Calculated properties

Task: estimate the HSE06 result for Ba$_{2}$ZrTiO$_{6}$ (#225).
Answer: calculated bandgap energy 3.9 eV
In the lab, Ba2ZrTiO6 (alloy, Pm-3m) shows a band gap of 3.3 eV (diffuse reflectance).